First-principles data

formula & symmetry & system & measured & method & remark & result \\
\hline
Nb3 Rh7 & No. 12 & (100) surface plane, 13.7 Å thick film & - & r2SCAN+D3(BJ)-ATM & - & surface energy 2.75 J/m² \\
Al1 Cd11 Fe2 & No. 8 & - & - & MACE-MPA-0 (machine-learned potential) & - & transverse acoustic velocity v$_{T}$ in polycrystalline form 1.443 km s⁻¹; Θ$_{D}$ (elastic) 176.3 K \\
ordered NiNb$_{2}$S$_{4}$Te$_{0.5}$Se$_{1.5}$ & No. 1 & - & - & HISS+SOC & - & calculated E$_{gap}$ 0.00 eV \\
Au1 Bi1 Sr1 & No. 186 & neutral Bi vacancy (V$_{\mathrm{Bi}}$), 24-atom supercell & - & PBEsol & - & average displacement of first-nearest-neighbor atoms away from the defect site -0.194 angstrom; largest displacement magnitude among host-lattice atoms 0.215 angstrom \\
Rh2 Te1 & No. 157 & neutral Te vacancy (V$_{\mathrm{Te}}$) (site 2 of 2), 27-atom supercell & - & r2SCAN+SOC & - & density of states within about 0.4 eV of the Fermi energy 0.797 states/eV per atom \\
Cu4 Hf3 Si2 & No. 189 & (10$\bar{1}$0) surface plane, 16.2 Å thick film & - & r2SCAN+SOC & - & density of states within about 0.2 eV of the Fermi energy 0.451 states/eV per atom \\
ordered Mg$_{0.2}$Hg$_{0.4}$Zn$_{0.4}$Te & No. 160 & - & - & PBEsol & doubtful: the gap is so narrow that the bands may be inverted & m$_{h}$* (harmonic average over directions) 0.070 m0 \\
Ca1 Ni1 Rh1 Si2 & No. 119 & neutral O interstitial (O$_{\mathrm{i}}$), 25-atom supercell, referenced to the pure elements & - & vdW-DF-cx & doubtful: it includes the strain energy of another functional's geometry & formation enthalpy -2.32 eV \\
stannite Cu2HgSiTe4 & I-42m & (100) surface, 15.2 Å film & - & HSE06 & - & CBM depth below vacuum 4.65 eV \\
TiCoAl2 & - & (11-20) film, about 8 Å thick (on the ordered crystal's own axes), with Ga for the outermost Al & - & PBEsol & - & mean NN distance 2.470 angstrom; distance between the outermost atomic planes 7.017 angstrom; nearest-neighbour separation between a substitutional atom and the host film 2.449 angstrom \\
ordered GeSe$_{0.25}$Te$_{0.5}$S$_{0.25}$ & No. 8 & - & - & PBEsol & - & mean Te–neighbor distance (6 nearest neighbors) 2.923 angstrom; mean S–neighbor distance (6 nearest neighbors) 2.876 angstrom \\
cubic InP & No. 216 & Pd atom occupying an In lattice site (Pd$_{\mathrm{In}}$), 1/16 substitution & - & PBEsol & doubtful: the moment doesn't fit the electron count, so bands are partly filled on this k-mesh & net spin magnetic moment per cell 1.666 μ_B; largest on-site spin moment 0.427 μ_B \\
Y2CuGa & P4/mmm & (110) surface, 7.3 Å film & - & HSE06 & - & density of states within about 0.2 eV of the Fermi energy 0.563 states/eV per atom \\
Ga1 Y1 Zn2 & No. 194 & - & - & PET-OMat-S (machine-learned potential) & - & bulk modulus 67 GPa \\
Sc2AsTe & P63/mmc & - & - & HSEsol & - & density of states within about 0.4 eV of the Fermi energy 0.392 states/eV per atom \\
O6 Pd1 Pt2 Sr1 & No. 65 & neutral O vacancy (V$_{\mathrm{O}}$) (4-fold site), 30-atom supercell & - & r2SCAN & - & largest displacement magnitude among host-lattice atoms 0.145 angstrom \\
Fe2 Ir5 Ni2 & - & slab cut parallel to the (001) plane, ~11 Å thick, indexed on the ordered crystal's axes, outermost Fe replaced by Cu & - & PBEsol & - & mean NN distance 2.554 angstrom; distance between the outermost atomic planes 9.311 angstrom; nearest-neighbour separation between a substitutional atom and the host film 2.615 angstrom \\
Al2 Cu4 Sc1 Zn1 & No. 123 & neutral Cu vacancy (V$_{\mathrm{Cu}}$), 32-atom supercell & - & r2SCAN & - & average displacement of first-nearest-neighbor atoms away from the defect site -0.034 angstrom; largest displacement magnitude among host-lattice atoms 0.356 angstrom \\
Cr2 V1 W1 & No. 225 & (110) surface plane, 8.3 Å thick film & - & r2SCAN+rVV10 & - & vacuum work function 4.96 eV \\
Ta1 W3 & No. 71 & (100) surface plane, 9.5 Å thick film & - & PBEsol & - & density of states within about 0.2 eV of the Fermi energy 0.797 states/eV per atom \\
NiC2N2S2 & C2/m & - & ordered moment = 1.75 μB (for Ni, at 1.5 K, by neutron diffraction, on a powder) & HSEsol & - & largest on-site spin moment 1.547 μ_B \\
ordered Cd$_{0.6}$Zn$_{0.4}$Se$_{0.2}$Te$_{0.8}$ & No. 160 & - & - & PET-MAD-S 1.6 (machine-learned potential) & without LO-TO splitting & highest-frequency Γ mode without LO–TO splitting 196 cm⁻¹ \\
C6 Hf2 Mo1 Ta5 & No. 1 & neutral Hf vacancy (V$_{\mathrm{Hf}}$) (site 1 of 2), 28-atom supercell & - & r2SCAN & - & density of states within about 0.4 eV of the Fermi energy 0.324 states/eV per atom \\
ordered WS$_{1.5}$Se$_{0.5}$ & No. 8 & freestanding sheet, thickness of 2 layers & - & HSE06@PBE & doubtful & CBM depth below vacuum 4.06 eV \\